crystal, symmetry, system, functional, remark, result, experimental value
ZrTaSnS₆, P3m1, at 2 GPa, HISS, -, average DOS within approximately ±0.2 eV of the Fermi level 0.220 states/eV per atom, -
ordered In₀.₅Ga₀.₅SeI, Cm, -, rVV10, -, lowest Γ-point phonon frequency excluding acoustic modes (imaginary reported as negative) 29.92 cm-1, -
In₃Al₃NP₅, P3m1, "+1.5% uniaxial strain along [1-100], other dimensions held", HSE06, -, calculated direct band gap 0.268 eV; strain energy per atom 2.314 meV per atom; uniaxial stress (tension positive) 2.264 GPa, -
Ag₂HgGeTeSSe₂, P1, -, r²SCAN, -, mass density 6.227 g/cc; average nearest-neighbor distance 2.441 angstrom; lattice constant a 5.993 angstrom; cell parameter along the b axis 5.995 angstrom; cell length c 7.295 angstrom; mean interatomic distance between sulfur and its 4 nearest neighbouring atoms 2.535 angstrom, -
Na₃As, P6₃/mmc, -, PBEsol, -, mass density 2.435 g/cc; average nearest-neighbor distance 2.931 angstrom; lattice constant a 5.030 angstrom; cell length c 8.958 angstrom; ⟨d⟩ from the As site to its 11 NNs 3.118 angstrom, "density = 2.328 g/cm³ (hexagonal), a = 5.098, c = 9 Å (AsNa3 type (hP8))"
AlGe, Cmc2₁, -, optB88-vdW, -, average DOS within approximately ±0.2 eV of the Fermi level 0.163 states/eV per atom; Fermi-surface average of vF 10.26 10⁵ m/s, -
Sc₂AuGa₃, P3m1, -, PET-OMat-S (machine-learned potential), -, B0 87 GPa, -
CdHgMg₄S₆, P3m1, -, mBJ, -, mh* (harmonic average over directions) 0.625 m_0, -
Ca2RuZnO6, I4/m, -, PBEsol, -, V/N 11.3 A^3/atom, -
TiRuAl₂, Fm-3m, -, N12, -, V/N 14.2 A^3/atom, -
AgTlSTe, I212121, -, MACE-MPA-0 (machine-learned potential), -, V/N 30.9 A^3/atom, -
V₅Pd, Cmmm, "-2.25% uniaxial strain along [001], other dimensions held", r²SCAN, without LO-TO splitting, highest-frequency Γ mode without LO–TO splitting 302 cm-1, -
V₂Ir₃Ga, P4/mmm, -, HSE06, -, calculated bandgap 0.00 eV, -
ScRhTe, F-43m, +2.25% biaxial strain in the (001) plane, optB86b-vdW, without LO-TO splitting, highest-frequency Γ mode without LO–TO splitting 232 cm-1, -
Ag₂Se, P2₁2₁2₁, -, PBEsol, -, V/N 19.0 A^3/atom, "volume = 19.86 Å³/atom (290 K, diffraction)"
GaAlB₃N₅, R3m, -, HSE06, -, electron effective mass 0.44 m_0, -
PtAu, Pmmn, -, PBEsol, -, "average DOS within approximately ±0.2 eV of the Fermi level 1.010 states/eV per atom; Fermi-surface average of vF 3.632 10⁵ m/s; unscreened plasma energy averaged over polarisation directions 5.992 eV; bulk resistivity × MFP, directional mean 7.747 10⁻¹⁶ Ω m²; ΔE relative to the CuPt-type structure 29.80 meV per atom", -
Be₂HgSSe₂, Cmc2₁, -, PBEsol, -, mh* (harmonic average over directions) 0.412 m_0; polycrystalline shear modulus in the Voigt-Reuss-Hill approximation 37.40 GPa; VRH-averaged elastic modulus E 95.79 GPa; Poisson's ratio νH in the Hill approximation 0.281; longitudinal sound speed in the polycrystalline material 4.541 km/s, -
Mg2AgZnHg2, C2/m, -, r²SCAN, -, V/N 19.9 A^3/atom, -
ordered W₀.₈Mo₀.₂, Fmmm, +1.6% uniaxial strain along [010], EAM (force field), without LO-TO splitting, highest-frequency Γ mode without LO–TO splitting 255 cm-1, -
ordered In₁.₅Ga₁.₅N₂As, P3m1, -, r²SCAN, without LO-TO splitting, highest-frequency Γ mode without LO–TO splitting 634 cm-1, -
ZrTa₂Rh₉, P-3m1, -1% uniaxial strain along [11-20], PBEsol, -, lowest Γ-point phonon frequency excluding acoustic modes (imaginary reported as negative) 101.2 cm-1, -
HfYB₄, Pmmm, -, WC, -, formation energy per atom -0.83 eV per atom, -
Na₂AcYTe₃S, Pm, -, rVV10, -, mh* (harmonic average over directions) 0.441 m_0, -
Cu₃AsS₄, P-43m, +1% uniaxial strain along [110], LAK, -, average DOS within approximately ±0.2 eV of the Fermi level 0.264 states/eV per atom, -
Cs₂K₂GaI₅, C2, -, r2SCAN0, doubtful: it includes the strain energy of another functional's geometry, energy relative to the composition-weighted average of K₄GaI₅ and Cs₄GaI₅ in their I4 forms 14.42 meV per atom, -
ordered Cs₀.₅Li₀.₅I, P4/nmm, "+3% uniaxial strain along [001], other dimensions held", PBEsol, -, lowest Γ-point phonon frequency excluding acoustic modes (imaginary reported as negative) 20.48 cm-1; ⟨ε∞⟩ 3.302; directionally averaged long-wavelength refractive index 1.817; linear birefringence (e-ray index minus o-ray index) -0.055, -
RbAgZrF₆, P312, -, PBE0+SOC, -, calculated bandgap 6.08 eV, -
Fr2Na3I2Cl3, Cm, -, HISS, -, energy relative to the composition-weighted average of Fr₂Na₃I₅ and Fr₂Na₃Cl₅ in their C2/m forms 14.65 meV per atom, -
Al₃PAsSb, Cm, +6.75% shear strain between [010] and [001], PBEsol, without LO-TO splitting, highest-frequency Γ mode without LO–TO splitting 414 cm-1, -
CuAl, Pm-3m, +0.8% biaxial strain in the (001) plane, HSE06, -, average DOS within approximately ±0.2 eV of the Fermi level 0.292 states/eV per atom; Fermi-surface average of vF 8.983 10⁵ m/s; mean in-plane stress (negative in compression) 0.428 GPa, -
Bi₃ScS₃Te₃, Pm, -, PBEsol0, -, calculated direct band gap 2.148 eV, -